Simulation summary

monoclinic LiTiV₂O₆ (lithium titanium vanadium oxide) in Cm (-0.8% isotropic strain within the (100) plane) was studied in DFT (PBEsol), where its largest spin moment on one atom equals 1.404 μB, its energy relative to the unstrained cell equals -0.146 meV/atom and its mean in-plane stress, positive in tension equals 0.161 GPa.

Within PBEsol+U, R-phase bismuth ferrite (15 GPa) is found to have a largest spin moment on one atom of 3.986 μB. Measurements on BiFeO3 (rhombohedrally distorted perovskite, R3c) at ambient pressure find an ordered moment of 4.11 μB (single crystal, for Fe).